Computed values

- Cd4Fe2Se3Te3 in Pm, No. 6: SevenNet-l3i5 (machine-learned potential) (remark: without LO-TO splitting) highest-frequency Γ mode without LO–TO splitting 199 cm^-1
- HfTaSi2 in R-3m: PBEsol DOS near E_F (about ±0.2 eV) 0.542 states/eV per atom, ⟨v_F⟩ 4.745 10⁵ m/s
- WMoS4 in P-6m2: r2SCAN+D3(BJ) atomic volume 18 Å³/atom
- Cs2FeGaS4 in C2, No. 5, +3% biaxial (001) strain at constant perpendicular cell length: LDA (remark: doubtful) orientationally averaged effective hole mass (harmonic average) 2.595 m₀
- La2Ta2O9 in C2/m, No. 12: r2SCAN+rVV10 (remark: doubtful: it includes the strain energy of another functional's geometry) formation energy -3.1 eV atom⁻¹
- Cd5S3Se2 in Cm, -3% biaxial strain in the (001) plane: PET-OMAD-S (machine-learned potential) atomic volume 25 Å³/atom
- Pb2GaVO6 in P4/mmm, No. 123: vdW-DF-cx (remark: doubtful: the k-mesh, or the interpolation on it, may be too coarse) DOS near E_F (about ±0.2 eV) 0.054 states/eV per atom
- SnSe2, sheet: SevenNet-l3i5 (machine-learned potential) lowest optical phonon frequency at Γ (imaginary shown as negative) 96.05 cm^-1
- Mg2Zn3S4Se in R3m: PET-MAD-S 1.6 (machine-learned potential) Voigt–Reuss–Hill shear modulus 26.10 GPa, polycrystalline Young's modulus (Hill) 69.01 GPa, Poisson's ratio ν_H in the Hill approximation 0.322, longitudinal acoustic velocity (polycrystalline average) 5.332 km s⁻¹, speed of sound (shear waves, polycrystal) 2.732 km s⁻¹, Debye temperature Θ_D from the average sound velocity 327.9 K
- 4H-SiC in P63mc, No. 186, -2.4% biaxial (0001) strain at constant perpendicular cell length: PBE orientationally averaged effective hole mass (harmonic average) 0.734 m₀, E_strained − E_unstrained 25.10 meV/atom, average in-plane stress (tensile positive) -15.80 GPa [experiment: unstrained SiC (4H, P63mc): hole mass 1 m_e (300 K)]
- orthorhombic tridymite (SiO2) in C2221, -2% biaxial strain in the (001) plane: PBE unit-cell edge length a 4.933 Å, b-axis lattice constant 8.724 Å, c 8.419 Å, crystal density 2.203 g cm⁻³, nearest-neighbor distance averaged over all atoms 1.630 Å, d_min(O–first shell) 1.625 Å [experiment: SiO2 (C2221): a = 5.034, b = 8.755, c = 8.212 Å (diffraction, on the paper's own axes); unstrained SiO2 (α-tridymite, C2221): density 2.26 g/cm³]
- CaBaTi2O6 in P4mm, No. 99: PBEsol (remark: doubtful) c 7.917 Å
- WMoSe4, sheet, -1% biaxial strain in its plane: SCAN electron affinity χ 3.8 eV
- Er2MnGe3 in Fddd, No. 70: PBE formation energy -0.5 eV atom⁻¹
- MoWS6 in P4mm, No. 99: AM05 DOS near E_F (about ±0.2 eV) 0.251 states/eV per atom
- NaGdGa6 in P4/mmm, No. 123, -3% (110) biaxial strain: PW91 DOS near E_F (about ±0.2 eV) 0.481 states/eV per atom, spin polarisation near the Fermi level -7.73 %, maximum atom-resolved spin moment 6.973 μB